{"compound": "Ca2Zn2AsS2Cl", "space_group": "Imm2, orthorhombic", "method": "GGA-PBEsol", "V/N [Å³ per atom]": 21.6}
{"compound": "HfSiO4", "space_group": "I41/amd", "system": "+1.5% uniaxial strain along [001]", "method": "SevenNet-l3i5 (machine-learned potential)", "V/N [Å³ per atom]": 11.0, "experimental value": "unstrained HfSiO4 (I41/amd): volume 10.73 Å³/atom (diffraction)"}
{"compound": "AlB2P2As", "space_group": "I-4m2", "system": "+1% biaxial strain in the (001) plane", "method": "LDA", "calculated smallest valence-to-conduction band gap at the same k-point [eV]": 0.614}
{"compound": "Zr4Se3S", "space_group": "I4mm, tetragonal", "method": "HSE", "calculated E_g [eV]": 0.00}
{"compound": "Na2AlI3", "space_group": "Immm, orthorhombic", "method": "r²SCAN", "enthalpy of formation [eV/atom]": -1.06}
{"compound": "CaHe2ZrF6", "space_group": "Fm-3m", "method": "PET-MAD-S 1.6 (machine-learned potential)", "B_0 [GPa]": 53}
{"compound": "ZrTiO4", "space_group": "Pc", "method": "HSE", "enthalpy of formation [eV/atom]": -3.38, "experimental value": "ZrTiO4 (Pbcn): formation enthalpy -2024.1 kJ/mol (298 K)"}
{"compound": "Pb3CdSeTe3", "space_group": "Amm2, orthorhombic", "method": "PET-OMAD-S (machine-learned potential)", "softest optical mode frequency at q = 0 (negative if unstable) [cm⁻¹]": 21.75}
{"compound": "BeCdSSe", "space_group": "Pmc21, orthorhombic", "method": "GGA-PBEsol", "B_0 [GPa]": 69}
{"compound": "Ba6Sr2CaZn3", "space_group": "Cmm2, orthorhombic", "method": "HISS+SOC", "V/N [Å³ per atom]": 47.5}
{"compound": "InGaSSe", "space_group": "Cm", "method": "r²SCAN+D3(BJ)", "unit-cell edge length a [Å]": 10.96, "length of lattice vector b [Å]": 3.812, "c-axis lattice parameter [Å]": 4.843, "density [g/cm^3]": 5.162, "mean nearest-neighbor separation [Å]": 2.455, "angle β between the conventional lattice vectors a and c [°]": 109.9}
{"compound": "Nb4Rh4Bi3Sb", "space_group": "P-43m, cubic", "method": "GGA-PBEsol", "magnetic moment per atom [μ_B/atom]": 0.28}
{"compound": "ZrHf2S3Se3", "space_group": "P3m1, trigonal", "method": "rVV10", "m_h* (harmonic average over directions) [m₀]": 0.298, "arithmetic mean of the Voigt and Reuss shear moduli [GPa]": 23.70, "isotropic Young's modulus in the Voigt–Reuss–Hill (VRH) scheme [GPa]": 58.73, "stiffness matrix element C11 [GPa]": 122.3, "stiffness matrix element C12 [GPa]": 26.18}
{"compound": "Cs5H4F", "space_group": "C2/m", "method": "LDA", "remark": "doubtful: it includes the strain energy of another functional's geometry", "enthalpy of formation [eV/atom]": -0.93}
{"compound": "SiGe", "space_group": "P-3m1, trigonal", "system": "(0001)-plane biaxial strain: -0.75%", "method": "GFN1-xTB (tight binding)", "V/N [Å³ per atom]": 22.8}
{"compound": "BaPtCu4", "space_group": "P-6m2", "method": "PET-OMAD-S (machine-learned potential)", "B_0 [GPa]": 96}
{"compound": "Ga3AlSb4", "space_group": "P-43m, cubic", "method": "CAM-B3LYP", "calculated E_g [eV]": 3.06}
{"compound": "CsRbLi2Br2Cl2", "space_group": "Amm2, orthorhombic", "method": "HSE", "average distance d_avg from Cl to the 2 nearest atoms [Å]": 2.436}
{"compound": "SrTiSb", "space_group": "I4/mmm, tetragonal", "method": "r²SCAN", "remark": "doubtful: a missing or small moment may come from starting with too little spin, or none", "enthalpy of formation [eV/atom]": -0.68}
{"compound": "TiRhPt", "space_group": "P63/mmc, hexagonal", "method": "PET-MAD-S 1.6 (machine-learned potential)", "remark": "without LO-TO splitting", "highest-frequency Γ mode without LO–TO splitting [cm⁻¹]": 226}
{"compound": "KRbMg2As2", "space_group": "P4mm", "method": "GGA-PBEsol", "B_0 [GPa]": 27}
{"compound": "GdVO4", "space_group": "P4/nbm, tetragonal", "system": "-2% uniaxial strain parallel to [110]", "method": "r²SCAN", "maximum spin magnetic moment on a single atom [μB]": 6.939, "strain energy per atom [meV/atom]": 2.243, "applied uniaxial stress (σ > 0 for tension) [GPa]": -2.983}
{"compound": "Nb2B3", "space_group": "Imm2, orthorhombic", "method": "GGA-PBEsol", "intrinsic resistivity at 300 K [uOhm cm]": 32.0}
{"compound": "PdFeOTe", "space_group": "P4/nmm", "system": "-1% uniaxial strain along [110]", "method": "GGA-PBEsol", "V/N [Å³ per atom]": 15.4}
{"compound": "KSiH3", "space_group": "P21/m", "method": "r²SCAN", "softest optical mode frequency at q = 0 (negative if unstable) [cm⁻¹]": 77.88}
{"compound": "HfTiO6", "space_group": "Pm, monoclinic", "method": "HSE06+D3(BJ)", "V/N [Å³ per atom]": 10.6}
{"compound": "Mg3Zn2O5", "space_group": "R-3m, rhombohedral", "system": "(0001)-plane biaxial strain: +1.6%", "method": "GGA-PBEsol", "V/N [Å³ per atom]": 9.7}
{"compound": "Ti2Ni2Pd", "space_group": "C2/m, monoclinic", "method": "AM05", "remark": "doubtful: it includes the strain energy of another functional's geometry", "enthalpy of mixing ΔH_mix from the C2/m end members Ti2Ni3 and Ti2Pd3 [meV/atom]": 23.33}
{"compound": "Nb2Ta4Mo3", "space_group": "P-3m1, trigonal", "system": "using the Nb2W4Mo3 cell parameters", "method": "GGA-PBEsol", "ab-plane electron-phonon resistivity at 300 K [uOhm cm]": 8.509, "phonon-induced electrical resistivity in the c direction at 300 K [uOhm cm]": 9.326, "electron-phonon interaction constant lambda": 0.488, "electronic mean free path at T = 300 K [nm]": 7.580}
{"compound": "Rb2CdZnP2", "space_group": "P-6m2, hexagonal", "method": "HSE", "conduction-band effective mass [m₀]": 0.12}
{"compound": "ScZr2Mg", "space_group": "I-4m2, tetragonal", "method": "LDA", "DOS within ~0.2 eV of E_F [states/eV per atom]": 1.089, "average v_F [10⁵ m/s]": 2.529}
{"compound": "TaP2", "space_group": "C2/m, monoclinic", "method": "GGA-PBEsol", "enthalpy of formation [eV/atom]": -0.78}